Calculated properties

Within DFT (PBEsol), cubic GaP is found to have a bulk modulus of 85 GPa. Measurements on it find a bulk modulus of 89.3 GPa. ordered KI$_{0.75}$Cl$_{0.25}$ in Pm-3m, #221 was studied in DFT (PBEsol), where its bulk modulus equals 13 GPa. LiAsF6 in R-3 was studied in DFT (PBEsol), where its bulk modulus equals 18 GPa. ordered PbTe$_{0.25}$S$_{0.75}$ in Pm-3m, #221 was studied in DFT (PBEsol), where its bulk modulus equals 56 GPa. Within PET-OMAD-S (machine-learned potential), HfFeSi in Pnma is found to have a bulk modulus of 179 GPa. Within DFT (PBEsol), L12 Pt$_{3}$In in Pm-3m, #221 is found to have a bulk modulus of 229 GPa. Within DFT (PBEsol), B2 RuAl in Pm-3m, #221 (external pressure of 6 GPa) is found to have a bulk modulus of 246 GPa. In experiments on RuAl (Pm-3m) at ambient pressure, the bulk modulus is 208 GPa (polycrystal, experimental column of Table 8). Within PET-OMAD-S (machine-learned potential), CuAu-ordered In$_{0.5}$Ga$_{0.5}$Sb in P-4m2, #115 is found to have a bulk modulus of 42 GPa. Within PET-OMat-S (machine-learned potential), hcp Lu is found to have a bulk modulus of 39 GPa. Measurements on it find a bulk modulus of 47.6 GPa (hcp, 300 K). Within DFT (PBEsol), YAg in R-3m is found to have a bulk modulus of 76 GPa. Experimentally, YAg (Pm-3m) has a bulk modulus of 70.1 GPa (single crystal, from measured single-crystal elastic constants). WIr$_{2}$Cu in P4/mmm, #123 was studied in DFT (PBEsol), where its bulk modulus equals 291 GPa. Within DFT (PBEsol), Heusler ZrNi$_{2}$Ga is found to have a bulk modulus of 171 GPa. Within DFT (PBEsol), In$_{2}$AlN$_{3}$ in P-3m1, #164 is found to have a bulk modulus of 202 GPa. half-Heusler LuNiSb in F-43m was studied in PET-OMAD-S (machine-learned potential), where its bulk modulus equals 107 GPa. ordered Cs$_{0.75}$Rb$_{0.25}$F in Pm-3m, #221 was studied in DFT (PBEsol), where its bulk modulus equals 26 GPa. Within PET-OMAD-S (machine-learned potential), ordered Zn$_{0.25}$Cd$_{0.75}$S in P-43m, #215 is found to have a bulk modulus of 64 GPa.